DFT results

According to PBEsol+DMFT, MnCo5Ga2 in I4/mmm has a calculated band gap of 0.00 eV.

According to r2SCAN+D3(BJ), orthorhombic BaCu2Bi4 in Cmmm (under biaxial strain of +1.6% in the (010) plane) has a lattice constant a of 4.692 Å, a lattice constant b of 17.94 Å, a lattice constant c of 4.723 Å, a density of 9.191 g/cm³, a mean distance to the nearest neighbour of 2.863 Å and a shortest distance from Cu to its first shell of neighbours of 2.560 Å.

According to r2SCAN+rVV10, tetragonal YTaGe in P4/nmm has a formation energy of -0.69 eV per atom.

At the PBEsol level, Pb2ZrSnO6 in Pm (+1.5% biaxial strain in the (001) plane) shows an energy relative to the unstrained cell of 4.192 meV/atom and a mean in-plane stress, positive in tension of 3.379 GPa.

According to rVV10, Ge4H6Cl10Si4 in P-1 has a calculated smallest direct gap of 3.580 eV.

At the AM05 level, monoclinic LuSc3C3 in Cc (remark: doubtful: the gap is so narrow that the bands may be inverted) shows a hole mass (harmonic mean over directions) of 0.123 m_e.

According to PBEsol, trigonal Cr2TaWN4 in P3 has a volume of 11.0 Å³ per atom.

At the GW (G0W0 from r2SCAN) level, trigonal LaBiAl2O6 in P-3m1 shows a calculated band gap of 3.46 eV.

According to PET-OMAD-S (machine-learned potential), monoclinic V5Pd in C2/m has a shear modulus (Hill average) of 58.58 GPa, a Young's modulus (Hill average) of 159.2 GPa, a Poisson's ratio (Hill average) of 0.359, a longitudinal speed of sound in a polycrystal of 5.920 km/s, a transverse speed of sound in a polycrystal of 2.779 km/s and an elastic Debye temperature of 394.3 K.

According to MACE-MPA-0 (machine-learned potential), rhombohedral Pb3SnMgTe5 in R3m has a volume of 33.2 Å³ per atom.

At the LDA level, trigonal As2Se3 (arsenic triselenide) in P-3m1 shows a volume of 22.1 Å³ per atom. Measurements on As2Se3 (P21/c) find a volume of 25.62 Å³/atom (diffraction).

According to vdW-DF3-opt1, cubic Ca6In2O in Fm-3m has a volume of 26.3 Å³ per atom.

According to r2SCAN+rVV10, tetragonal CS2 (carbon disulfide) in P42/mnm has a density of 1.595 g/cm³, a mean distance to the nearest neighbour of 1.552 Å, a lattice constant a of 5.245 Å, a lattice constant c of 5.761 Å and a mean distance from the S site to its first shell of neighbours of 1.552 Å. Experiment gives CS2 (Cmce) a density of 1.554 g/cm³.

At the r2SCAN level, orthorhombic UIrSi in Pnma (under biaxial strain of +1.5% in the (001) plane) shows a net magnetic moment of 0.63 μB per atom.

According to QSGW, rhombohedral HgSnF6 in R-3 (at the lattice parameters of HgVF6) has a calculated band gap of 7.50 eV.

According to r2SCAN, orthorhombic LaScO2Se in Cmcm (+3.6% strain along the [100] axis, no transverse cell relaxation) has an energy relative to the unstrained cell of 11.22 meV/atom and a uniaxial stress, positive in tension of 5.621 GPa.